DFT results

Crystal	Symmetry	Case	observed	Theory	Result
tetragonal Rb$_{3}$NbO$_{8}$	I$\bar{4}$2m, #121	-	a = 7.061, c = 8.063 Å (single crystal, single-crystal X-ray diffraction)	PBE	lattice constant a 7.182 Å; lattice parameter c 8.263 Å; mass density 3.719 g/cc; mean nearest-neighbor separation 1.895 Å
tolbachite (cupric chloride)	C2/m, #12	-	a = 6.904, b = 3.3, c = 6.824 Å (298 K, powder X-ray diffraction, on the paper's own axes), density 3.4 g/cm³ (tolbachite)	rev-vdW-DF2	lattice constant a 6.815 Å; cell length b 3.323 Å; lattice parameter c 6.494 Å; mass density 3.470 g/cc; mean nearest-neighbor separation 2.288 Å; lattice parameter β (conventional cell) 119.0 deg
monoclinic Ge$_{2}$Bi$_{2}$SeTe$_{4}$	Cm, #8	(001) biaxial strain, ε = +1%	-	PBEsol	lattice constant a 13.58 Å; cell length b 6.102 Å; lattice parameter c 9.419 Å; mass density 6.894 g/cc; mean nearest-neighbor separation 2.835 Å; min. Se–1NN distance 2.822 Å
trigonal MgCdZnO$_{3}$	P3m1, #156	uniaxially strained by +4.5% along [0001]	-	PBE	lattice constant a 3.321 Å; lattice parameter c 8.797 Å; mass density 4.944 g/cc; mean nearest-neighbor separation 2.047 Å; min. Cd–1NN distance 2.204 Å; maximum first-shell Cd–neighbour separation r$_{max}$ 2.276 Å